Simulation summary

* CaBa3Se4 (P-3m1): PBE formation energy -1.99 eV/atom
* LiInSe2 (R-3m): r2SCAN+rVV10 formation energy -0.99 eV/atom
* NaOH (P21/c): r2SCAN+rVV10 formation energy -1.47 eV/atom [experiment: NaOH (Cmcm): formation enthalpy -425.8 kJ/mol, or -1.471 eV/atom (powder, 298.15 K, solution calorimetry in water)]
* alpha-Ti3Na2Cl8: r2SCAN+U+rVV10 formation energy -1.94 eV/atom
* Mn2BaNaO6 (P63/mmc): r2SCAN+U formation energy -2.02 eV/atom
* Cd2PtO4 (Pbam): HSE06 formation energy -0.88 eV/atom
* GaMnP2 (I-42d): r2SCAN formation energy -0.33 eV/atom
* Rh3YLi2O8 (R-3m): r2SCAN formation energy -1.71 eV/atom
* MnF (R-3m): HSE06 formation energy -1.97 eV/atom
* VCrF6 (R-3): r2SCAN formation energy -3.19 eV/atom
* SrRbBr3 (Pm-3m): r2SCAN+rVV10 formation energy -2.18 eV/atom
* Ce3Si (Pm-3m): PBE formation energy -0.35 eV/atom